When Sr₂TiNbO₆ [#87] is calculated with AM05+U, the calculated band gap Eg is 0.00 eV.

When CaMgZnSi₂ [#119] (lattice parameters set to CaAgZnSi₂ values) is calculated with HSE06, the calculated band gap Eg is 0.00 eV.

When Ta3V2CN4 [P3m1] is calculated with HSE06, the calculated band gap Eg is 0.00 eV.

When CrTe₂ [#58] (+0.5% (001) biaxial strain) is calculated with HSE06 (remark: not the ground state), the calculated band gap Eg is 0.00 eV.

When Nb₄Al₃ [#191] is calculated with LDA, the calculated band gap Eg is 0.00 eV.

When Sc₂C [#164] (-2.25% (0001) biaxial strain, out-of-plane dimension fixed) is calculated with LDA, the calculated band gap Eg is 0.00 eV.

We ran HSE12 on ordered Cd₀.₆Hg₀.₄S [#44] and found that its calculated band gap Eg is 1.60 eV.

We ran LDA on Mo₈Ir [#139] and found that its calculated band gap Eg is 0.00 eV.

We ran revTPSS on C₈H₁₈N₂Te₄ [#12] and found that its calculated band gap Eg is 0.82 eV.

When TlSe-type In₀.₅Ga₀.₅Te is calculated with SOGGA, the calculated band gap Eg is 0.00 eV.

When Ta₄FeP [#124] (+2.4% (001) biaxial strain) is calculated with HSE06, the calculated band gap Eg is 0.00 eV.

When NiSi [#12] is calculated with PBEsol, the calculated band gap Eg is 0.00 eV. When NiSi (Pnma) is measured, the band gap is 0 eV (a metal, no gap).

When pyrochlore In₂Ge₂O₇ (+0.75% (111) biaxial strain) is calculated with PBE0, the calculated band gap Eg is 3.80 eV. As measured, unstrained In2Ge2O7 (C2/m) has a band gap of 4.43 eV.

We ran HSE06 on ullmannite-type IrBiS (-3.6% uniaxial strain parallel to [001]) and found that its calculated band gap Eg is 1.43 eV.

We ran r2SCAN on KCd₂Hg₂P₃ [#166] and found that its calculated band gap Eg is 0.00 eV.

When SnGe₅Se₁₂ [#5] (+1% uniaxial strain parallel to [100]) is calculated with HSE06, the calculated band gap Eg is 2.54 eV.

When C24H20ClNO2Te2 [P-1] is calculated with r2SCAN+D3(BJ), the calculated band gap Eg is 0.87 eV.

When CdSnSeTe [#186] is calculated with rev-vdW-DF2, the calculated band gap Eg is 0.36 eV.

We ran PBEsol+DMFT on YMnRuGe2 [I-4m2] and found that its calculated band gap Eg is 0.00 eV.

When Pd₆PbSb [#12] (C2/m-type ordering) is calculated with r2SCAN, the calculated band gap Eg is 0.00 eV.

When Ge₄Sn₂S₃Te₃ [#156] is calculated with evGW@r2SCAN, the calculated band gap Eg is 0.15 eV.

When MnSe₂ [#164] (parallel spin alignment) is calculated with rev-vdW-DF2, the calculated band gap Eg is 0.00 eV.

When RuTiTaO₆ [#102] (-1% (001) biaxial strain) is calculated with HSE06, the calculated band gap Eg is 1.69 eV.

We ran SCAN+rVV10 on MoPtSe₃Te [#8] and found that its calculated band gap Eg is 0.00 eV.